Task: estimate the WC result for B1 lanthanum monotelluride (-3% biaxial strain parallel to (111)).
Answer: calculated band gap E_g 0.00 eV
In experiments on unstrained LaTe (NaCl type, Fm-3m), the band gap is 0 eV (a metal, no gap).

Task: estimate the DFT (PBE) result for ordered Si0.5Ge0.25Sn0.25 [P-4m2, #115] (-0.5% biaxial strain parallel to (001)).
Answer: volume 24.7 Å3/atom

Task: estimate the DFT (PBEsol) result for RbAuTe [P63/mmc].
Answer: formation energy per atom -0.63 eV/atom

Q: What does DFT (r2SCAN) give for hcp metallic silver [P63/mmc, #194] (3 GPa)?
A: The density of states N(E) averaged over approximately E_F ± 0.2 eV is 0.263 states/eV per atom, the average Fermi velocity is 14.26 10⁵ m/s, the direction-averaged Drude plasma frequency is 9.373 eV, the free-carrier plasma energy in the ab plane is 9.398 eV, the ħω_p,c is 9.323 eV and the mean ρ_0 × λ over crystal directions is 8.278 10⁻¹⁶ Ω m².
Measurements on Ag (Fm-3m) at ambient pressure find a plasma energy of 8.88 eV (Drude fit to reflectance), a plasma energy of 9.17 eV (Drude fit to measured dielectric function) and a plasma energy of 9.01 eV (Drude fit by eye to infrared optical constants).

Task: estimate the PBE+D3 result for antifluorite dilithium oxide (-1.2% biaxial strain parallel to (111)).
Answer: volume 7.7 Å3/atom
In the lab, unstrained Li2O (Fm-3m) shows a volume of 8.26 Å³/atom (diffraction).

Task: estimate the DFT (r2SCAN) result for TaW2MoC4 [Pmm2] (remark: without LO-TO splitting).
Answer: highest-frequency Γ mode without LO–TO splitting 739 cm⁻¹

Task: estimate the PET-OMAD-S (machine-learned potential) result for defect chalcopyrite ZnGa2Te4 [I-4].
Answer: compression modulus 33 GPa
In experiments on ZnGa2Te4 (alloy, I-42m), the bulk modulus is 39.8 GPa (295 K, diamond-anvil X-ray diffraction to 12.1 GPa).

Task: estimate the DFT (PBEsol) result for rock-salt columbium carbide [Fm-3m, #225].
Answer: density of states N(E) averaged over approximately E_F ± 0.2 eV 0.359 states/eV per atom, average Fermi velocity 8.233 10⁵ m/s, direction-averaged Drude plasma frequency 7.565 eV and mean ρ_0 × λ over crystal directions 7.100 10⁻¹⁶ Ω m²

Q: What does HSE06@PBE give for CsAu [Pm-3m] (+2.4% biaxial strain in the (110) plane)?
A: The calculated min. direct gap is 1.532 eV.

Task: estimate the PET-OMAD-S (machine-learned potential) result for TiN (titanium(III) nitride) [Fm-3m, #225] (using the TiC cell parameters).
Answer: compression modulus 189 GPa
Experiment gives unstrained TiN (Fm-3m) a bulk modulus of 270 GPa (polycrystal, 298 K).

Q: What does DFT-LDA give for HfWC2 [P-3m1, #164]?
A: The density of states N(E) averaged over approximately E_F ± 0.2 eV is 0.423 states/eV per atom and the average Fermi velocity is 3.902 10⁵ m/s.

Q: What does GW (G0W0@PBE) give for cubic dimagnesium silicide?
A: The calculated min. direct gap is 2.382 eV.
As measured, Mg2Si (Fm-3m) has a smallest direct gap of 2.17 eV.